Computed values

Crystal  Symmetry  Method  Volume [Å³ per atom]  experimental value
cubic Ti (titanium)  Fm-3m, no. 225  PET-OMAD-S (machine-learned potential)  17  Ti (P63/mmc): volume 17.66 Å³/atom (diffraction)
orthorhombic AlGa2Sb3  Imm2, no. 44  LDA  28  -